Calculated properties

Calculations on SrSi (Cmcm) with PBEsol yield a density of 3.584 g/cm³, a mean distance to the nearest neighbour of 2.845 Å, a lattice constant a of 4.753 Å, a lattice constant b of 11.26 Å, a lattice constant c of 4.006 Å and a mean distance from the Sr site to its 15 nearest neighbours of 3.615 Å. Experiment gives SrSi (Cmcm) a density of 3.49 g/cm³ (X-ray) and a = 4.83, b = 11.33, c = 4.04 Å (diffraction, on the paper's own axes).

With PBEsol, we obtain for In2BiSbTe4 (C2/m, #12) a density of 7.068 g/cm³, a mean distance to the nearest neighbour of 3.124 Å, a lattice constant a of 14.91 Å, a lattice constant b of 4.447 Å, a lattice constant c of 7.703 Å and a β of the conventional cell of 99.90 °.